Crystal & Symmetry & Case & measured & Theory & Remark & Result \\
\hline
Ga5As3S3 & Pmm2 & at 600 kelvin & - & r2SCAN & - & lattice thermal conductivity 6.0 W/(m K); isotopically pure lattice thermal conductivity 6.0 W/(m K); lattice thermal conductivity in 100 nm grains 3.5 W/(m K); lattice thermal diffusivity 3.4 mm²/s; isochoric heat capacity 1.77 MJ/(m³ K); heat capacity weighted anharmonic linewidth percent of frequency 2.2 \\
Ag2BeSiS4 & I-4 & - & - & r2SCAN & - & static dielectric constant 8 \\
cubic SrF2 & - & holes & - & HSE06 + SOC & - & highest power factor over relaxation time (300 K) 60 ×10¹⁰ W/(m K² s); highest power factor over relaxation time (600 K) 70 ×10¹⁰ W/(m K² s); highest power factor over relaxation time (900 K) 71 ×10¹⁰ W/(m K² s) \\
ZnPtF6 & P-31c & at 600 kelvin & - & r2SCAN & - & lattice thermal conductivity (a) 2.3 W/(m K); lattice thermal conductivity (b) 2.3 W/(m K); lattice thermal conductivity (c) 3.4 W/(m K) \\
Mg2MnAl3S8 & R-3m & - & - & r2SCAN & - & rms displacement at 298 K (S, c) 0.101 Å; rms displacement at 298 K (S, perpendicular to c) 0.091 Å \\
Ca2ZnSbAs & P21/m & - & - & r²SCAN and r²SCAN+rVV10 & - & static dielectric constant 17 \\
BaTi2O5 & Pnma & - & - & r2SCAN & - & strongest Raman line 800 cm-1; strongest Raman line percent of area 18; strongest Raman line efficiency 500 ×10⁻⁹ per cm per sr; total Raman efficiency 2800 ×10⁻⁹ per cm per sr; mean electronic permittivity 4.37 \\
SrAl2As2 & R-3m & - & - & r²SCAN and r²SCAN+rVV10 & - & electronic permittivity 9.81; ionic permittivity 4.28; refractive index 3.13; birefringence 0.101; reflectance below the gap 0.266; electronic polarisability 21.9 Å³ per formula unit \\
LiSiBO4 & I-4 & - & - & r2SCAN & - & elastic constant (C16) -3.6 GPa \\
Ca2MgO3 & Immm & CB electrons & - & r²SCAN + SOC & - & Seebeck coefficient at 300 K (doping 1e+18 per cm³) -462 μV/K; Seebeck coefficient at 300 K (doping 1e+19 per cm³) -269 μV/K; Seebeck coefficient at 300 K (doping 1e+20 per cm³) -121 μV/K; Seebeck coefficient at 300 K (doping 1e+21 per cm³) -48 μV/K \\
ordered Ba0.75Sr0.25Te & Cmmm & at 600 kelvin & - & r²SCAN+rVV10 & - & lattice thermal conductivity within one 100 nm grain (a) 2.2 W/(m K); lattice thermal conductivity within one 100 nm grain (b) 2.0 W/(m K); lattice thermal conductivity within one 100 nm grain (c) 2.3 W/(m K) \\
NaCuTe & P4/nmm & electrons & - & r²SCAN + SOC & - & highest power factor over relaxation time (300 K) 11 ×10¹⁰ W/(m K² s); highest power factor over relaxation time (600 K) 41 ×10¹⁰ W/(m K² s); highest power factor over relaxation time (900 K) 88 ×10¹⁰ W/(m K² s) \\
Sr2GeSe4 & Ama2 & holes & - & HSE06 + SOC & - & Seebeck coefficient at 600 K (doping 1e+18 per cm³) 682 μV/K; Seebeck coefficient at 600 K (doping 1e+19 per cm³) 484 μV/K; Seebeck coefficient at 600 K (doping 1e+20 per cm³) 292 μV/K; Seebeck coefficient at 600 K (doping 1e+21 per cm³) 117 μV/K \\
ZrCuSiAs-type LaMnAsO & P4/nmm & - & electronic permittivity = 8 (tetragonal, ceramic, 294 K, spectroscopic ellipsometry) & HSE06 & - & electronic permittivity 7.80; refractive index 2.79; birefringence 0.374; reflectance below the gap 0.223; electronic polarisability 12.7 Å³ per formula unit \\
Na2CO3 & C2/m & electrons & - & HSE06 + SOC & - & Seebeck coefficient at 300 K (doping 1e+18 per cm³) -431 μV/K; Seebeck coefficient at 300 K (doping 1e+19 per cm³) -238 μV/K; Seebeck coefficient at 300 K (doping 1e+20 per cm³) -83 μV/K \\
GaZrSbO6 & P42nm & - & - & r2SCAN & - & static dielectric constant 18 \\
RbZn4(BO3)3 & P2/c & holes & - & HSE06 + SOC & - & Seebeck coefficient at 600 K (doping 1e+18 per cm³) 775 μV/K; Seebeck coefficient at 600 K (doping 1e+19 per cm³) 576 μV/K; Seebeck coefficient at 600 K (doping 1e+20 per cm³) 378 μV/K; Seebeck coefficient at 600 K (doping 1e+21 per cm³) 174 μV/K \\
MoO3 & P6/mmm & - & - & r2SCAN & has imaginary modes; may be too low, without LO-TO splitting & highest phonon frequency 985 cm-1 \\
Ba3Sc2O5Te & P4/mmm & at 300 K & - & r2SCAN & - & frequency below which heat is carried in 100 nm grains (50%) 88 cm-1; frequency below which heat is carried in 100 nm grains (90%) 325 cm-1 \\
Sc3AlO6 & Cmc21 & - & - & r2SCAN & - & highest polar longitudinal frequency 848 cm-1 \\
CaSb2F12 & P-1 & CB electrons & - & HSE06 + SOC & - & Seebeck coefficient at 600 K (doping 1e+18 per cm³) -562 μV/K; Seebeck coefficient at 600 K (doping 1e+19 per cm³) -365 μV/K; Seebeck coefficient at 600 K (doping 1e+20 per cm³) -179 μV/K; Seebeck coefficient at 600 K (doping 1e+21 per cm³) -46 μV/K \\
MgMo2O2(PO4)2 & P1 & - & - & r²SCAN+U and HSE06 & - & largest longitudinal e 0.53 C/m²; largest longitudinal d 5.4 pC/N; largest shear d 8.9 pC/N; size of hydrostatic d 3.1 pC/N; largest longitudinal g 49.3 mV m/N; largest thickness coupling k2 2.0 % \\
K2PdSe2 & Immm & - & - & HSE06 + SOC & - & undoped Seebeck coefficient (a, 900 K) -585 μV/K; undoped Seebeck coefficient (b, 900 K) 21 μV/K; undoped Seebeck coefficient (c, 900 K) 259 μV/K \\
RhNbO4 & I41md & - & - & r2SCAN & signs depend on the cell's orientation & piezoelectric stress coefficient (e15) -1.29 C/m²; piezoelectric stress coefficient (e31) 0.24 C/m²; piezoelectric stress coefficient (e33) 0.74 C/m² \\